Computed values

As measured, unstrained ZrS2 (phase not stated) has a band gap of 1.7 eV (bulk). Within LDA, ZrS2 [No. 186] (-1.5% biaxial strain in the (0001) plane) is found to have a calculated band gap E_g of 0.85 eV.
ZrSn2S2Se4 [No. 12] (at 2 GPa) was studied in rev-vdW-DF2, where its calculated band gap E_g equals 0.00 eV.
Within HSE06, B3PAsSb [No. 156] is found to have a calculated band gap E_g of 1.09 eV.
Within HSE06, Cu2InBTe2Se2 [No. 1] is found to have a calculated band gap E_g of 1.57 eV.
Bi4SOSe2Cl4 [No. 8] (+1.5% uniaxial strain along [001]) was studied in LDA, where its calculated band gap E_g equals 1.43 eV.
Within PBEsol+DMFT, VWS2Te2 [No. 156] is found to have a calculated band gap E_g of 0.00 eV.
When unstrained SiSe2 (phase not stated) is measured, the band gap is 2.4 eV. SiSe2 [No. 122] (+1.2% biaxial strain in the (001) plane) was studied in HSE03, where its calculated band gap E_g equals 3.23 eV.
ZrGa2Al [I-4m2] was studied in r2SCAN, where its calculated band gap E_g equals 0.00 eV.
Within SCAN+rVV10, Zr3STe5 [P3m1] is found to have a calculated band gap E_g of 0.00 eV.
MgCdZn2S4 [P-42m] (on the lattice of MgCdZn2Se4) was studied in PBEsol, where its calculated band gap E_g equals 1.46 eV.
Experimentally, Sr3Ti2O7 (I4/mmm) has a band gap of 3.22 eV (powder, photoelectrochemical photocurrent spectrum). Within HSE06, Ruddlesden–Popper Sr3Ti2O7 is found to have a calculated band gap E_g of 3.47 eV.
In experiments on unstrained RuAl (Pm-3m), the band gap is 0 eV (metallic, no gap). B2 RuAl [Pm-3m] (-3.6% uniaxial strain along [001]) was studied in r²SCAN+SOC, where its calculated band gap E_g equals 0.00 eV.
ordered BaSn0.5Ge0.5 [No. 38] (+1.5% biaxial strain in the (001) plane) was studied in r2SCAN, where its calculated band gap E_g equals 0.00 eV.
BaPtBiO6 [P312] was studied in r²SCAN+rVV10, where its calculated band gap E_g equals 0.00 eV.
Within HSE06, ordered PbS0.4Se0.4Te0.2 [No. 160] (+2% uniaxial strain along [0001]) is found to have a calculated band gap E_g of 0.84 eV.
In the lab, GaN (hexagonal, P63mc) shows a band gap of 3.4 eV. rock-salt GaN [No. 225] was studied in HSE06, where its calculated band gap E_g equals 1.87 eV.